Simulation summary

Calculations on TiPtSi (F-43m) with HSE06 yield a theoretical energy gap of 1.71 eV.
In the lab, PbSe (Fm-3m) shows a volume of 28.45 Å³/atom (120 K, diffraction). Calculations on rock-salt lead(II) selenide (Fm-3m) with r2SCAN yield a volume of 29.5 Å³/atom.